Simulation summary

| Crystal | Space group | System | Method | Remark | Result | experimental value |
|---|---|---|---|---|---|---|
| trigonal TeAsCl | #156 | - | HSE06+D3(BJ) | - | calculated band gap 1.6 eV | - |
| hexagonal NbCoP | #189 | (101̄0) surface, 5.2 Å thin film | HISS | - | calculated band gap 0.0 eV | - |
| triclinic CrVP₂O₈F₂ | #2 | - | BLYP+U | - | largest spin moment on one atom 2.819 μB | - |
| tetragonal MnAlSi | #129 | (001) surface, 17.1 Å thin film | v2-sregTM | - | net magnetic moment 0.6 μB per atom | - |
| orthorhombic AgBi₃O₄Br₂ | #38 | neutral O vacancy, vs. pure elements, 30 atoms/cell | r²SCAN+D3(BJ) | - | formation energy 3.5 eV | - |
| trigonal AuCu₂Sn₃ | #164 | Ge-on-Sn substitution (site 2 of 3), site fraction 1/18 | PET-OMat-S (machine-learned potential) | - | substitution energy 0.4 eV | - |
| hexagonal Zr₃IrNi₂Zn₃ | #189 | Mn-on-Ni substitution, site fraction 1/6 | r²SCAN | - | density of states within about 0.4 eV of the Fermi level 0.711 states/eV per atom | - |
| Pt4SSe5Te2 | Pm | neutral Pt vacancy (next to 1 S, 3 Se and 2 Te), 24-atom cell | OFR2 | - | density of states within about 0.4 eV of the Fermi level 0.331 states/eV per atom | - |
| orthorhombic FeN₂ | #58 | Ni-on-Fe substitution, site fraction 1/8 | HSE | - | density of states within about 0.4 eV of the Fermi level 0.144 states/eV per atom | - |
| monoclinic ordered CuIn₀.₅Ga₀.₅SeTe | #5 | (100) surface, 14.7 Å thin film | HISS+SOC | - | electron affinity 3.6 eV | - |
| rhombohedral ScInGaAlO₆ | #146 | - | r²SCAN | - | longitudinal speed of sound in a polycrystal 6.874 km/s; transverse speed of sound in a polycrystal 3.964 km/s; elastic Debye temperature 601.8 K | - |
| BaMoWO6 | P312 | - | SOGGA | - | density of states within about 0.4 eV of the Fermi level 0.384 states/eV per atom; spin polarisation near the Fermi level 79.79 %; largest spin moment on one atom 1.403 μB | - |
| monoclinic wolframite ScNbO₄ | - | Ir-on-Nb substitution, site fraction 1/4 | HISS | doubtful | calculated widest gap near the Fermi level 2.330 eV | undoped ScNbO4 (monoclinic wolframite-type, P2/c): band gap 4.8 eV (powder, UV-vis diffuse reflectance) |
| orthorhombic ordered In₀.₂₅Al₀.₇₅P₀.₂₅As₀.₇₅ | #25 | neutral antisite As on the P sublattice, vs. pure elements, 32 atoms/cell | r²SCAN | - | formation energy 0.2 eV | - |
| tetragonal Mg₆RhAg | #139 | (100) surface, 11.4 Å thin film | GGA-PBEsol | - | work function 3.9 eV | - |
| rhombohedral TaNbW₂C₃ | #160 | N-on-C substitution (site 3 of 3), site fraction 1/12 | r²SCAN | - | density of states within about 0.4 eV of the Fermi level 0.438 states/eV per atom | - |
| Zr3Sc3Sn2 | Fmmm | - | BLYP | - | volume 23 Å³ per atom | - |
| Fr2TaSCl5 | I4mm | Se substituting for Cl (site 1 of 2), 1 in 20 | PBEsol+SOC | - | net spin moment of the cell 1 μB; largest spin moment on one atom 0.480 μB; largest orbital moment on one atom, in size 0.415 μB | - |
| InGa4AlAs5N | P3 | - | PET-MAD-S 1.6 (machine-learned potential) | - | shear modulus (Hill average) 42.61 GPa; Young's modulus (Hill average) 107.2 GPa; elastic constant C11 132.4 GPa; elastic constant C12 48.65 GPa; elastic constant C13 34.27 GPa; elastic constant C33 165.9 GPa | - |
| tetragonal VNi₁₄Si | #123 | neutral Ni vacancy (site 2 of 5), vs. pure elements, 32 atoms/cell | PET-OMat-S (machine-learned potential) | - | formation energy 1.3 eV | - |
| Ag2CdSiS4 | Pmn21 | Se substituting for Cd, 1 in 4 | LDA | - | calculated widest gap near the Fermi level 1.042 eV; calculated gap between filled and empty levels 1.042 eV | undoped Ag2CdSiS4 (Pmn21): band gap 2.56 eV (powder, diffuse reflectance) |
| Ni3Ge4 | C2/m | (001) surface, 9.3 Å film | HISS | - | density of states within about 0.2 eV of the Fermi level 0.353 states/eV per atom | - |
| orthorhombic ordered Ga₀.₅Al₀.₅Sb | #21 | Se-on-Sb substitution, site fraction 1/16 | HSE | doubtful: the cells may differ in a second way, such as a distortion that only some of them made, so their differences needn't come from the stated change | density of states within about 0.4 eV of the Fermi level 0.321 states/eV per atom | - |
| tetragonal Ta₂WSi₂ | #127 | (101) surface, 12.4 Å thin film | r²SCAN+SOC | doubtful: it includes the strain energy of another functional's geometry | surface energy 2.5 J/m² | - |
| cubic MgPo | #216 | - | HSE | - | longitudinal speed of sound in a polycrystal 2.989 km/s; transverse speed of sound in a polycrystal 1.466 km/s; elastic Debye temperature 147.4 K | - |
| tetragonal Ca₂Pt₃InAl₄ | #115 | - | r²SCAN | - | density of states within about 0.4 eV of the Fermi level 0.436 states/eV per atom | - |
| TiGeN2O | Cc | (010) surface, 12.0 Å film | HISS | - | electron affinity 2.7 eV | - |
| tetragonal Mn₂FeInN | #123 | neutral In vacancy, vs. pure elements, 30 atoms/cell | GGA-PBEsol | doubtful: it relaxed to a cell whose proportions differ from the given one's by over 8% | formation energy 2.2 eV | - |
| tetragonal Nb₅Te₄ | #87 | Lu-on-Nb substitution (7-fold site), site fraction 1/15 | HSE | doubtful: the cells may differ in a second way, such as a distortion that only some of them made, so their differences needn't come from the stated change | substitution energy -1.2 eV | - |
| trigonal ordered Mg₀.₅Cd₀.₅S₀.₇₅Te₀.₂₅ | #156 | Sb-on-Te substitution, site fraction 1/4 | r²SCAN | doubtful: the moment doesn't fit the electron count, so bands are partly filled on this k-mesh | net spin moment of the cell 0.556 μB; largest spin moment on one atom 0.167 μB | - |
| orthorhombic Sc₃Ge₄ | #63 | neutral Ge vacancy (next to 2 Ge and 7 Sc), periodic cell with 42 atoms | HSE | - | density of states within about 0.4 eV of the Fermi level 0.322 states/eV per atom | - |
| CaY2As2 | P4/mbm | - | HLE17 | - | density of states within about 0.2 eV of the Fermi level 0.307 states/eV per atom | - |